Calculated properties

| Compound | Space group | System | Functional | Remark | Result | measured |
|---|---|---|---|---|---|---|
| ordered Mg0.25Hg0.375Zn0.375S | P3m1, no. 156 | (0001) in-plane biaxial strain of -2% | HSE06@PBE | - | computed smallest direct gap 1.195 eV | - |
| B2NSb | P3m1, no. 156 | - | PET-OMat-S (machine-learned potential) | - | heat of formation 0.77 eV atom⁻¹ | - |
| TaTiW2 | Pmmm, no. 47 | - | DFT-PBEsol | - | heat of formation -0.02 eV atom⁻¹ | - |
| GaPO4 | I-4, no. 82 | +1.2% strain applied along the [110] axis | DFT (r2SCAN) | - | electron effective mass m* 0.55 m_0 | - |
| ordered Hf0.5Zr0.5O2 | P-4m2, no. 115 | at p = 9 GPa | DFT-PBEsol | without LO-TO splitting | ω_max(Γ) 690 cm-1 | - |
| Be5Sc | P6/mmm, no. 191 | - | RPBE | - | volume per atom 10.7 Å^3/atom | - |
| phenacite-type Ge3N4 | - | -1.5% strain applied along the [1-100] axis | DFT-PBEsol | - | average transverse strain 0.458 % | - |
| PbZrO3 | Cmcm, no. 63 | - | DFT (r2SCAN) | - | volume per atom 14.2 Å^3/atom | PbZrO3 (Pbam): volume = 14.27 Å³/atom (100 K, diffraction) |
| L10 NiFe | P4/mmm | +1.5% uniaxial strain along [001], other dimensions held | PET-OMat-S (machine-learned potential) | - | E_strained − E_unstrained 2.182 meV per atom; longitudinal stress in uniaxial tension (+) or compression (−) 4.112 GPa | - |
| Ag2Se | Fm-3m, no. 225 | - | PW91 | - | volume per atom 22.6 Å^3/atom | Ag2Se (P212121): volume = 19.80 Å³/atom (diffraction) |
| ordered W0.25Mo0.75Se2 | Pmm2, no. 25 | +2.25% [100] uniaxial strain, lateral dimensions fixed | rev-vdW-DF2 | - | mean NN distance 2.539 Å; shortest bond length from Mo to its first coordination sphere 2.538 Å; maximum first-shell bond length around molybdenum 2.554 Å | - |
| rock-salt SrTe | Fm-3m | - | PBEsol0 | - | computed smallest direct gap 3.854 eV | smallest direct gap = 3.6 eV (optical spectroscopy) |
| β-Sn | I4_1/amd, no. 141 | - | DFT (LDA) | - | volume per atom 26.0 Å^3/atom | volume = 27.06 Å³/atom (298 K, diffraction) |
| YPb3 | Pm-3m, no. 221 | lattice fixed to that of CaPb3 | DFT-PBE | doubtful | N(E) within ~0.2 eV of E_F 0.558 states/eV per atom; average Fermi velocity 5.904 10⁵ m/s | - |
| Na2H2SbCl | Pm, no. 6 | - | HSE06@PBE | - | computed smallest direct gap 1.407 eV | - |
| La2Co3Cu3 | Pmmm | - | DFT (LDA) | - | volume per atom 14.5 Å^3/atom | - |
| AlSc2N3 | P-3m1 | - | hybrid DFT (HSE06) | - | computed smallest direct gap 3.082 eV | - |
| ScVMo2 | P2/m, no. 10 | (010) in-plane biaxial strain of -1.5% | PET-MAD-S 1.6 (machine-learned potential) | without LO-TO splitting | ω_max(Γ) 315 cm-1 | - |
| CoWP | Pnma, no. 62 | - | DFT-PBE | - | unit-cell edge length a 5.790 Å; b lattice parameter 3.759 Å; c-axis length 6.754 Å; density ρ 12.37 g/cm³; mean NN distance 2.256 Å; shortest bond length from W to its first coordination sphere 2.383 Å | - |
| CaTlScN2 | R3m, no. 160 | - | DFT-PBE | - | volume per atom 16.5 Å^3/atom | - |
| NbOTe | Pmn21 | at 10 GPa | rSCAN | - | N(E) within ~0.2 eV of E_F 0.555 states/eV per atom | - |
| LiBiTi2O6 | R3, no. 146 | (0001) in-plane biaxial strain of +2% | r2SCAN+SOC | - | E_strained − E_unstrained 7.556 meV per atom; average in-plane normal stress (+ tensile, − compressive) 5.126 GPa | - |
| ordered GeSe0.5S0.5 | Pmc2_1, no. 26 | - | HSE06@PBE | - | computed E_gap 1.48 eV | GeSe0.5S0.5 (alloy, Pnma): band gap = 1.38 eV (polarised absorption and photoreflectance) |
| Hf2NbTiO8 | P-42m, no. 111 | (001) in-plane biaxial strain of -0.75% | DFT (LDA) | - | largest single-site spin moment (m_max) 0.000 μ_B | - |